- monoclinic Ni4SiGe3 (space group Pm, no. 6), -1% uniaxial strain along [010]: PET-OMat-S (machine-learned potential) volume 13.2 Å³ per atom
- RuAl2 (space group I4/mmm), +1% uniaxial strain along [100]: SCAN volume 13.7 Å³ per atom
- rhombohedral Sn3Ge6Si (space group R3m, no. 160), -1% biaxial strain in the (0001) plane: DFT (LDA) volume 25.4 Å³ per atom
- Zr2NbCN2 (space group I4mm): DFT-PBEsol volume 11.6 Å³ per atom
- tetragonal Gd2O2Te (space group I4/mmm, no. 139): DFT-PBE volume 20.1 Å³ per atom; vs measured: volume 19.67 Å³/atom (diffraction)
- Zr2AlC MAX phase (space group P63/mmc): DFT-PBE volume 17.4 Å³ per atom
- monoclinic WMoS2Se2 (space group Pm, no. 6), +1.5% biaxial strain in the (001) plane: GFN1-xTB (tight binding) volume 18.6 Å³ per atom
- monoclinic HfZrTi2O8 (space group Cm, no. 8): MACE-MPA-0 (machine-learned potential) volume 13.3 Å³ per atom
- cubic Li2CuBi (space group Fm-3m, no. 225), at 12 GPa: PET-MAD-S 1.6 (machine-learned potential) volume 13.9 Å³ per atom
- hexagonal TaMoTe4 (space group P-6m2, no. 187), +1.2% biaxial strain in the (0001) plane: rev-vdW-DF2 volume 26.5 Å³ per atom
- ω-Ti, at 2 GPa: GFN1-xTB (tight binding) volume 18.0 Å³ per atom; vs measured: Ti (P63/mmc) at ambient pressure: volume 17.64 Å³/atom (diffraction)
- monoclinic YSc2N3 (space group P2/m, no. 10): SevenNet-l3i5 (machine-learned potential) volume 12.7 Å³ per atom
- La2SnN2S2 (space group P-6m2): DFT (r2SCAN) volume 20.5 Å³ per atom
- monoclinic Ni3Ag3Sn2 (space group Pm, no. 6): DFT-PBEsol volume 15.4 Å³ per atom
- hexagonal Pt4Ge3Si3 (space group P-6m2, no. 187): PET-MAD-S 1.6 (machine-learned potential) volume 16.9 Å³ per atom
- ε-ZrH2 (space group I4/mmm, no. 139), at 4 GPa: DFT (r2SCAN) volume 8.9 Å³ per atom; vs measured: ZrH2 (I4/mmm) at ambient pressure: volume 9.09 Å³/atom (diffraction)